We ran GW (G0W0@PBE) on SiO₂ (Fd-3m) (+3.6% axial strain in the [001] direction) and found that its theoretical smallest valence-to-conduction band gap at the same k-point is 8.434 eV. Measurements on unstrained SiO2 (P42/mnm) find an optical gap of 8.75 eV (single crystal, 290 K, optical absorption threshold).

We ran GGA-PBE on MnNbSn2 (P21) and found that its total magnetic moment per atom is 0.7 μB per atom.

We ran GGA-PBEsol on NbP (I4₁md) (+3% axial strain in the [001] direction) and found that its atomic volume is 16 A^3/atom.

We ran PET-OMAD-S (machine-learned potential) on In4GaBi5 (I-4m2) (remark: without LO-TO splitting) and found that its highest phonon wavenumber at q = 0 (without LO–TO splitting) is 164 cm-1.

We ran EAM (force field) on Ti2CoAl (P4/mmm) (remark: doubtful: it relaxed to a cell whose proportions differ from the given one's by over 8%) and found that its bulk elastic modulus is 122 GPa.

When NiPd₂PtSi₂ (P-4m2) (+1.5% biaxial (100) strain at constant perpendicular cell length) is calculated with GGA-PBEsol, the mean NN distance is 2.424 Å, the shortest Pd nearest-neighbour distance is 2.405 Å and the maximum distance from Pd to its first-shell neighbors is 2.834 Å.

We ran GGA-PBE on K3Au3Sb2 (R-3m) (+1.5% uniaxial strain along [0001]) and found that its atomic volume is 32 A^3/atom. Experimentally, unstrained K3Au3Sb2 (R-3m) has a volume of 29.83 Å³/atom (diffraction).

When SnOsSe (Pmn2₁) is calculated with GGA-PBEsol, the formation enthalpy is -0.1 eV atom⁻¹.